According to PBEsol, Ge₃SiO₈ in Cmmm (+1% (001) biaxial strain) has a cell length a of 6.224 angstrom, a b-axis lattice constant of 6.247 angstrom, a length of lattice vector c of 5.644 angstrom, a ρ of 5.659 g/cc, a mean nearest-neighbour distance of 1.835 angstrom and a shortest Ge nearest-neighbour distance of 1.871 angstrom.
At the PBE level, HfVMn in Imma shows a cell length a of 5.035 angstrom, a b-axis lattice constant of 5.135 angstrom, a length of lattice vector c of 7.055 angstrom, a ρ of 10.36 g/cc, a mean nearest-neighbour distance of 2.649 angstrom and a shortest Hf nearest-neighbour distance of 2.911 angstrom.
According to PBEsol, ZrP₂S₆ in Fdd2 (-1.2% (100) biaxial strain) has a cell length a of 7.977 angstrom, a b-axis lattice constant of 11.39 angstrom, a length of lattice vector c of 21.58 angstrom, a ρ of 2.342 g/cc, a mean nearest-neighbour distance of 2.082 angstrom and a shortest Zr nearest-neighbour distance of 2.540 angstrom.
According to PBEsol, Fe2SeTe in Pmmn (-1.6% uniaxial strain along [001]) has a cell length a of 3.895 angstrom, a b-axis lattice constant of 4.949 angstrom, a length of lattice vector c of 6.565 angstrom, a ρ of 8.352 g/cc, a mean nearest-neighbour distance of 2.467 angstrom and a shortest Se nearest-neighbour distance of 2.423 angstrom.
At the PBEsol level, Ti₂PdNiSi₄ in Pm (+2.4% axial strain in the [001] direction) shows a cell length a of 4.683 angstrom, a b-axis lattice constant of 3.688 angstrom, a length of lattice vector c of 6.460 angstrom, a ρ of 5.557 g/cc, a mean nearest-neighbour distance of 2.406 angstrom and a shortest Si nearest-neighbour distance of 2.382 angstrom.
At the PBEsol level, half-Heusler LuNiSb in F-43m shows a cell length a of 6.184 angstrom, a ρ of 9.983 g/cc, a mean nearest-neighbour distance of 2.678 angstrom, a shortest Ni nearest-neighbour distance of 2.678 angstrom and a maximum distance from Ni to its first-shell neighbors of 2.678 angstrom. As measured, LuNiSb (F-43m) has a = 6.226 Å (295 K, powder X-ray diffraction).
At the PBEsol level, Gd₂AuSn₄ in P4̄m2 shows a cell length a of 4.456 angstrom, a length of lattice vector c of 8.987 angstrom, a ρ of 9.176 g/cc, a mean nearest-neighbour distance of 2.947 angstrom, a shortest Gd nearest-neighbour distance of 2.987 angstrom and a maximum distance from Gd to its first-shell neighbors of 3.657 angstrom.
At the PBEsol level, lithium chromium oxide in C2/m shows a cell length a of 4.853 angstrom, a b-axis lattice constant of 2.905 angstrom, a length of lattice vector c of 5.078 angstrom, a ρ of 4.455 g/cc, a mean nearest-neighbour distance of 2.002 angstrom and an interaxial angle β in the conventional cell of 108.8 °.
At the LDA level, Mg2TiO4 in P4122 (-3% biaxial strain in the (001) plane) shows a cell length a of 5.742 angstrom, a length of lattice vector c of 8.590 angstrom, a ρ of 3.763 g/cc, a mean nearest-neighbour distance of 1.916 angstrom, a shortest O nearest-neighbour distance of 1.865 angstrom and a maximum distance from O to its first-shell neighbors of 2.079 angstrom. In the lab, unstrained Mg2TiO4 (P4322) shows a = 5.975, c = 8.414 Å (powder diffraction). In the lab, unstrained Mg2TiO4 (tetragonal, P4122) shows a density of 3.52 g/cm³.
According to PBEsol, ZrHfSiO₆ in P2 has a cell length a of 5.700 angstrom, a b-axis lattice constant of 6.385 angstrom, a length of lattice vector c of 5.734 angstrom, a ρ of 3.513 g/cc and a mean nearest-neighbour distance of 1.767 angstrom.
At the PBEsol level, silica in Ima2 (+1% axial strain in the [100] direction) shows a cell length a of 9.961 angstrom, a b-axis lattice constant of 8.550 angstrom, a length of lattice vector c of 5.137 angstrom, a ρ of 1.825 g/cc, a mean nearest-neighbour distance of 1.616 angstrom and a shortest O nearest-neighbour distance of 1.610 angstrom. Measurements on unstrained SiO2 (amorphous, fused quartz) find a density of 2200 kg/m³ (298 K).
According to PBEsol, Pd2NiB3 in Cmcm (+1% uniaxial strain along [010]) has a cell length a of 3.170 angstrom, a b-axis lattice constant of 23.40 angstrom, a length of lattice vector c of 3.047 angstrom, a ρ of 8.931 g/cc, a mean nearest-neighbour distance of 1.998 angstrom and a shortest B nearest-neighbour distance of 1.743 angstrom.